{"formula": "Ti₂Ir₂SiGe", "sg": "Pmn2₁", "xc": "GGA-PBEsol", "formation energy [eV/atom]": -0.90}
{"formula": "ZrScCu₂Si₂", "sg": "Pmn2₁", "case": "superlattice period 2 + 2", "xc": "r²SCAN", "formation energy [eV/atom]": -0.69}
{"formula": "PtNi₄", "sg": "I4/m", "xc": "TPSS", "density of states within about 0.4 eV of the Fermi level [states/eV per atom]": 1.391, "spin polarisation near the Fermi level [%]": -61.66, "largest spin moment on one atom [μB]": 0.689}
{"formula": "In8TeSeS2", "sg": "Pmm2", "case": "1 + 1 superlattice", "xc": "r²SCAN", "mean distance from Te to its 6 nearest neighbours [Å]": 3.031}
{"formula": "NbNi₂", "sg": "Immm", "xc": "SevenNet-0 (machine-learned potential)", "formation energy [eV/atom]": -0.23}
{"formula": "Ag₂SiSSe₂", "sg": "Cmc2₁", "xc": "GGA-PBEsol", "formation energy [eV/atom]": -0.27}
{"formula": "Y₄AlGaSn₄", "sg": "Pmmn", "case": "superlattice period 2 + 2", "xc": "PET-OMat-S (machine-learned potential)", "shear modulus (Hill average) [GPa]": 29.61, "Young's modulus (Hill average) [GPa]": 76.73, "Poisson's ratio (Hill average)": 0.296, "longitudinal speed of sound in a polycrystal [km/s]": 4.132, "transverse speed of sound in a polycrystal [km/s]": 2.224, "elastic Debye temperature [K]": 250.4}
{"formula": "MoIrCo₂", "sg": "Ama2", "xc": "GGA-PBEsol", "magnetic moment [μB/atom]": 0.19}
{"formula": "TiMoS2Se2", "sg": "P3m1", "xc": "rVV10", "volume [Å³/atom]": 20.5}
{"formula": "TaFe₂Ni₂Zn", "sg": "P4̄m2", "case": "superlattice period 2 + 2", "xc": "mBEEF", "density of states within about 0.4 eV of the Fermi level [states/eV per atom]": 0.766, "spin polarisation near the Fermi level [%]": -23.93, "largest spin moment on one atom [μB]": 2.183}
{"formula": "Y₂Ir₂AlGa₂", "sg": "Cm", "xc": "HSE12s", "calculated band gap [eV]": 0.00}
{"formula": "Y₃PSbAs", "sg": "Pmmn", "case": "superlattice period 2 + 2", "xc": "GGA-PBEsol", "remark": "doubtful: the k-mesh, or the interpolation on it, may be too coarse", "density of states within about 0.4 eV of the Fermi level [states/eV per atom]": 0.144}
{"formula": "Ag₂SnAsS₄", "sg": "P1", "xc": "r²SCAN", "volume [Å³/atom]": 21.1}
{"formula": "TaCoMo", "sg": "Imma", "case": "1 + 1 superlattice", "xc": "PET-OMat-S (machine-learned potential)", "bulk modulus [GPa]": 213}
{"formula": "RuCoCuGa", "sg": "P4mm", "xc": "PET-OMat-S (machine-learned potential)", "volume [Å³/atom]": 12.6}
{"formula": "CuAgC4N6", "sg": "Amm2", "case": "2 + 2 superlattice", "xc": "SevenNet-0+D3(BJ) (machine-learned potential)", "remark": "doubtful: it relaxed to a cell whose proportions differ from the given one's by over 8%", "formation energy [eV/atom]": 0.30}
{"formula": "TaPd₃", "sg": "Pmmn", "xc": "r²SCAN", "volume [Å³/atom]": 15.3, "measured": "TaPd3 (I4/mmm): volume = 15.01 Å³/atom (diffraction)"}
{"formula": "AgNi", "sg": "Cmmm", "xc": "PET-OMat-S (machine-learned potential)", "elastic Debye temperature [K]": 287.2}
{"formula": "LuScMn₂Ru₂Si₂Ge₂", "sg": "C222", "case": "superlattice period 1 + 1", "xc": "optB88-vdW", "calculated band gap [eV]": 0.00}
{"formula": "NbRuCoAl", "sg": "F4̄3m", "xc": "MACE-MPA-0 (machine-learned potential)", "volume [Å³/atom]": 14.1}
{"formula": "TaRhCu", "sg": "I4mm", "xc": "r²SCAN", "formation energy [eV/atom]": -0.30}
{"formula": "Heusler FeCo₂Ge", "xc": "HSE06", "formation energy [eV/atom]": -0.37, "measured": "formation enthalpy = -46.39 kJ/mol (powder, 298 K, high-temperature direct synthesis calorimetry)"}
{"formula": "VMoB₃", "sg": "C2/m", "case": "superlattice period 2 + 2", "xc": "GGA-PBEsol", "density of states within about 0.4 eV of the Fermi level [states/eV per atom]": 0.389}
{"formula": "MnFe", "sg": "Pm3̄m", "xc": "LDA", "density of states within about 0.4 eV of the Fermi level [states/eV per atom]": 1.423, "spin polarisation near the Fermi level [%]": 50.08, "largest spin moment on one atom [μB]": 1.604}